| Formula | Symmetry | Case | observed | Method | Remark | Result |
|---|---|---|---|---|---|---|
| GeSnSSe | Cm | - | - | SevenNet-0 (machine-learned potential) | doubtful: it relaxed to a cell whose proportions differ from the given one's by over 8% | formation energy -0.34 eV/atom |
| ScInSe2 | P63/mmc | +2% biaxial strain in the (0001) plane, other dimensions held | - | r2SCAN+rVV10 | - | computed smallest direct gap 1.014 eV |
| InAg3Sr2 | Cm | pressurized to 2 GPa | - | HSE06 | - | computed band gap 0.00 eV |
| Ga4SbAsBi2 | I-4 | - | - | MACE-MPA-0 (machine-learned potential) | - | formation energy -0.10 eV/atom |
| Hg2MgTe3 | I-4m2 | - | - | r2SCAN | - | lowest optical phonon at the zone centre (negative if imaginary) 19.63 cm⁻¹ |
| Hg4SeTe3 | P3m1 | - | - | HSE06 | - | computed band gap 0.00 eV |
| ScLiRb2F6 | Fm-3m | lattice parameters set to Rb2LiGaF6 values | - | HSE06 | - | computed band gap 9.44 eV |
| Bi2Ca3Ba3SbH3 | R32 | pressurized to 8 GPa | - | HSE03 | - | computed band gap 0.67 eV |
| MgCd3SeTe3 | R3m | +3.6% shear strain between [11-20] and [0001] | - | HSE06 | - | mean distance to the nearest neighbour 2.757 Å; shortest distance from Cd to its first shell of neighbours 2.669 Å; longest distance from Cd to its first shell of neighbours 2.839 Å |
| IrCdF6 | R-3 | - | - | PBEsol | without LO-TO splitting | highest zone-center phonon frequency 613 cm-1 |
| wurtzite cadmium(II) telluride | - | -0.75% (11-20) biaxial strain | CdTe (P63mc): band gap 1.47 eV (film, UV-Vis absorption) | MS1 | - | computed smallest direct gap 0.973 eV |
| Zn2HgSe3 | Imm2 | - | - | r2SCAN | without LO-TO splitting | highest zone-center phonon frequency 219 cm-1 |